Calculations on Mg2Cd2Zn2Se5S (C2) with SevenNet-0 (machine-learned potential) yield a V/N of 26.1 A^3/atom.

With r²SCAN, we obtain for B2PAs (P-4m2) a V/N of 12.6 A^3/atom.

With MACE-MPA-0 (machine-learned potential), we obtain for Ni2PtSi2 (P4/mbm) a V/N of 12.3 A^3/atom.

Calculations on GaInW2O8 (Imm2) with r2SCAN+rVV10 yield a V/N of 11.2 A^3/atom.

Calculations on NiRu2W (P4/mmm) with r²SCAN yield a V/N of 13.3 A^3/atom.

With AM05, we obtain for MgTl2SiS4 (I-42m) a V/N of 23.7 A^3/atom.

Calculations on ZnCuY2As2O2 (P-4m2) (biaxially strained by +0.8% in the (110) plane) with r2SCAN+D3(BJ) yield a V/N of 16.6 A^3/atom.

With r2SCAN+SOC, we obtain for Zr2Lu3Sc (P-62m) a V/N of 26.0 A^3/atom.

In the lab, KZnF3 (Pm-3m) shows a volume of 13.29 Å³/atom (diffraction). Calculations on perovskite potassium trifluorozincate with r²SCAN yield a V/N of 13.3 A^3/atom.

Calculations on InScY2N4 (Cmmm) (biaxially strained by -2.4% in the (001) plane) with r²SCAN yield a V/N of 13.0 A^3/atom.

With Stillinger-Weber (force field), we obtain for Hg2ZnS3 (Cc) a V/N of 23.2 A^3/atom.

Calculations on ZnAt2 (C2/c) with optPBE-vdW yield a V/N of 43.6 A^3/atom.

With r2SCAN+D3(BJ)-ATM, we obtain for IrNbTi2 (Ama2) a V/N of 15.9 A^3/atom.

With GGA-PBEsol, we obtain for Sc3YC2Te2 (P3m1) a V/N of 18.6 A^3/atom.

Calculations on ZnHg2Mg2S5 (R3m) (biaxially strained by -2.25% in the (11-20) plane) with r2SCAN+rVV10 yield a V/N of 22.6 A^3/atom.

Experimentally, unstrained Ca3WO6 (P21/c) has a volume of 12.91 Å³/atom (diffraction). Calculations on tricalcium tungstate (Ca3WO6) (C2/m) (under uniaxial strain of +3% in the [100] direction) with GGA-PBEsol yield a V/N of 13.1 A^3/atom.

With GGA-PBEsol, we obtain for MoGe2C3 (P3m1) a V/N of 12.2 A^3/atom.

Calculations on AlAu5Mg (P4/mmm) with r2SCAN+SOC yield a V/N of 17.6 A^3/atom.

Calculations on Sn3Co2Mn (Cmmm) with SevenNet-l3i5 (machine-learned potential) yield a V/N of 17.8 A^3/atom.

Calculations on In2AuTi (P4/mmm) with GGA-PBEsol yield a V/N of 18.7 A^3/atom.

Calculations on ZnHg3Se4 (R3m) (biaxially strained by +2% in the (11-20) plane) with SG4 yield a V/N of 27.8 A^3/atom.

With rSCAN, we obtain for K2RbCsOI2 (I4mm) a V/N of 39.0 A^3/atom.

When SnO2 (P42/mnm) is measured, the volume is 11.92 Å³/atom (diffraction). With PET-OMAD-S (machine-learned potential), we obtain for stannic oxide (SnO2) (Fddd) a V/N of 13.7 A^3/atom.

Calculations on Ta2HgO6 (Imm2) with HSE yield a V/N of 13.0 A^3/atom.